Simulation summary

crystal & space group & system & theory & result & expt. \\
\hline
α-WP$_{2}$ & - & at 6 GPa & DFT-r2SCAN & maximum distance from P to its first-shell neighbors 2.738 Å; ΔV/V -2.859 % & - \\
hP12-WB2 & P63/mmc & - & PET-OMat-S (machine-learned potential) & mean atomic volume 9 A^3/atom & volume 8.91 Å³/atom (diffraction) \\
Fe$_{2}$OSe & Cmmm & - & DFT-PBEsol & density of states within about 0.4 eV of the Fermi energy 1.049 states/eV per atom; largest on-site spin moment 2.528 Bohr magnetons & - \\
WMoN$_{2}$ & P$\bar{3}$m1 & at 4 GPa & AM05 & mean atomic volume 10 A^3/atom & - \\